Calculated properties

As3Tl4 (#166) by PET-OMat-S (machine-learned potential) => bulk modulus K 31 GPa
Ga3PAs2 (P3m1), on the lattice of Al3PAs2 by GFN1-xTB (tight binding) => bulk modulus K 94 GPa
CN2Nb2Ti (#107) by MACE-MPA-0 (machine-learned potential) => bulk modulus K 288 GPa
rock-salt SSn (#225) by LDA => bulk modulus K 66 GPa [measured: SSn (Pnma): bulk modulus = 38.68 GPa (polycrystal, 97% dense, ultrasonic speeds)]
BCoFe (#46) by MACE-MPA-0 (machine-learned potential) => bulk modulus K 239 GPa
GeMo2Si7W2 (#6) by MACE-MPA-0 (machine-learned potential) => bulk modulus K 265 GPa
rock-salt CNb by PET-OMat-S (machine-learned potential) => bulk modulus K 284 GPa [measured: bulk modulus = 281 GPa (powder, synchrotron X-ray diffraction in a diamond anvil cell to 38 GPa)]
PtSn (#221) by LDA => bulk modulus K 160 GPa
Al3AsGa3P5 (#1) by GFN1-xTB (tight binding) => bulk modulus K 63 GPa
Ga5Al2N7 (R-3m) by PET-MAD-S 1.6 (machine-learned potential) => bulk modulus K 254 GPa
delta′-NNb by GGA-PBE => bulk modulus K 306 GPa [measured: NNb (hexagonal epsilon-NNb, P63/mmc): bulk modulus = 373.3 GPa (ceramic, 300 K, ultrasonic interferometry)]
CMoN2Nb2 (#156) by PET-OMAD-S (machine-learned potential) => bulk modulus K 277 GPa
FeSi-type RuSi by SevenNet-l3i5 (machine-learned potential) => bulk modulus K 125 GPa
STeZn2 (#156) by LDA => bulk modulus K 65 GPa
CoRu2Si6 (#71) by MACE-MPA-0 (machine-learned potential) => bulk modulus K 176 GPa
O7SiY2Zr (#8) by MACE-MPA-0 (machine-learned potential) => bulk modulus K 101 GPa
CoSi4V (#166) by PET-OMat-S (machine-learned potential) => bulk modulus K 142 GPa
La2O6PbZr (#148) by SevenNet-0 (machine-learned potential) => bulk modulus K 89 GPa
AsCaCdCl (#187) by GGA-PBE => bulk modulus K 38 GPa
C2Hf5N4Zr (#164) by MACE-MPA-0 (machine-learned potential) => bulk modulus K 273 GPa
Al2CNZr4 (#149) by PET-OMat-S (machine-learned potential) => bulk modulus K 124 GPa
WZ AsIn by PBE+D3 => bulk modulus K 53 GPa [measured: AsIn (4-coordinated, F-43m): bulk modulus = 59.2 GPa]
CdS (P63mc), on the lattice of CdSe by Stillinger-Weber (force field) => bulk modulus K 45 GPa [measured: unstrained CdS (hexagonal, P63mc): bulk modulus = 59 GPa (polycrystal, 293 K)]
O2Ti(B) by r²SCAN => bulk modulus K 200 GPa [measured: TiO2 (rutile, P42/mnm): bulk modulus = 206 GPa]